[DFT (PBEsol)] rhombohedral SrMg₂Au₄Al (space group R3̄m), neutral aluminum-on-gold antisite (13-fold site), 32-atom cell, chemical potentials of the pure elements: defect formation enthalpy ΔHf = 0.90 eV
[HSE06 hybrid DFT] monoclinic MnNi₃Ga (space group C2/c), (010)-oriented surface, 12.9 Å thick layer: average DOS within approximately ±0.2 eV of the Fermi level = 0.287 states/eV per atom, spin polarization around the Fermi energy = -13.06 %, largest local spin magnetic moment μ_spin = 3.942 μB
[LAK] rhombohedral Mg₅Y (space group R32), neutral magnesium-on-yttrium antisite, periodic cell with 24 atoms: average DOS within approximately ±0.4 eV of the Fermi level = 0.517 states/eV per atom
[HISS] rhombohedral Ta₁₂V (space group R3̄m), neutral tantalum-site vacancy (16-fold site), periodic cell with 52 atoms: average DOS within approximately ±0.4 eV of the Fermi level = 0.687 states/eV per atom
[HSE06 hybrid DFT] tetragonal Pb₂HfRuO₆ (space group I4/m), (100)-oriented surface, 5.6 Å thick layer (remark: doubtful: the run may have ended in a false, metastable or unconverged electronic or spin state): electron affinity = 3.62 eV
[PET-OMAD-S (machine-learned potential)] tetragonal PdAg₂ (space group I4/mmm), (001)-oriented surface, 5.9 Å thick layer: surface formation energy = 1.14 J/m2
[B3PW91] monoclinic Ag₃In₂GaSe₆ (space group C2): computed largest spacing between adjacent energy levels near the Fermi level = 1.395 eV, computed energy gap between occupied and unoccupied states = 1.395 eV
[r²SCAN+rVV10] 6H-Ba₃CaRu₂O₉, substitutional tellurium on the ruthenium site, 1-in-4 replacement (remark: not the ground state; doubtful: the result may have an error that comes from the set-up or the analysis): computed largest spacing between adjacent energy levels near the Fermi level = 0.739 eV
[DFT-LDA] orthorhombic GeO (germanous oxide) (space group Pca2₁), substitutional hydrogen on the oxygen site, 1-in-16 replacement: net spin magnetisation per cell = 1 μB, largest local spin magnetic moment μ_spin = 0.392 μB
[MACE-MPA-0 (machine-learned potential)] tetragonal Ti₄Pt₄GeSi₃ (space group I4̄2m), neutral titanium-on-platinum antisite, 24-atom cell, chemical potentials of the pure elements: defect formation enthalpy ΔHf = 3.73 eV
[HSE03] tetragonal Sr₂SnO₄ (distrontium stannate) (space group P4₂/ncm): computed largest spacing between adjacent energy levels near the Fermi level = 4.314 eV, computed energy gap between occupied and unoccupied states = 4.314 eV [experiment: Sr2SnO4 (Cmce): optical gap = 4.6 eV (roughly, at an unstated temperature, by optical absorption)]
[r2SCAN meta-GGA] rhombohedral Nb₆Mn₇ (space group R3̄m), (101̄1)-oriented surface, 12.4 Å thick layer (remark: doubtful): magnetic moment = 0.90 μB/atom
[PET-OMat-S (machine-learned potential)] triclinic Li₂Ga₂₂Ge₃ (space group P1), large pair separation (remark: doubtful: the cells may differ in a second way, such as a distortion that only some of them made, so their differences needn't come from the stated change): defect–defect interaction energy (negative if attractive) = -0.202 eV
[HSE06 hybrid DFT] orthorhombic Mg₂GeSiN₄ (space group Pmn2₁): computed band gap Eg = 4.00 eV
[r2SCAN meta-GGA] tetragonal Mn₂NiAl₃ (space group P4/mmm): average DOS within approximately ±0.2 eV of the Fermi level = 0.434 states/eV per atom, spin polarization around the Fermi energy = -13.32 %, largest local spin magnetic moment μ_spin = 2.907 μB
[r2SCAN meta-GGA] RuO2 (space group Pa-3), Ni substituting for Ru, 1 in 16: a = 4.827 Å, ⟨d⟩ from the doped site to its 6 NNs = 1.990 Å, volumetric strain based on volume per atom = -0.677 %
[TASK] rhombohedral K₂MgC₂O₆ (space group R3̄m), substitutional boron on the carbon site, 1-in-8 replacement: net spin magnetisation per cell = 0.998 μB, largest local spin magnetic moment μ_spin = 0.254 μB
[GAM] KLiO (space group Cmce), (110) surface, 12.8 Å film: electron affinity = 1.31 eV
[HSE06 hybrid DFT] tetragonal ScZrTi₂P₂ (space group I4mm), substitutional chlorine on the phosphorus site (next to 4 Sc, 4 Ti and 1 Zr), 1-in-10 replacement: average DOS within approximately ±0.4 eV of the Fermi level = 0.449 states/eV per atom
[DFT-LDA] hexagonal LiNbO₂ (lithium niobite) (space group P6₃/mmc), substitutional bromine on the oxygen site, 1-in-16 replacement: computed largest spacing between adjacent energy levels near the Fermi level = 0.553 eV, computed energy gap between occupied and unoccupied states = 0.000 eV
[r2SCAN meta-GGA] Sr2HfAlO6 (space group Fm-3m), Zr substituting for Sr, 1 in 8 (remark: doubtful: a label or description may not fit the structure that was computed): ⟨d⟩ from the doped site to its 12 NNs = 2.653 Å
[HSE06 hybrid DFT] SrHOBr (space group C2/m): closest atom–atom distance = 0.961 Å
[optPBE-vdW] MgLa2SiO6 (space group I4/m), (100) surface, 8.0 Å film (remark: doubtful: it includes the strain energy of another functional's geometry): surface formation energy = 1.29 J/m2
[HSE06 hybrid DFT] tetragonal YbNi₂P₂ (space group I4/mmm), (100)-oriented surface, 7.7 Å thick layer: computed band gap Eg = 0.00 eV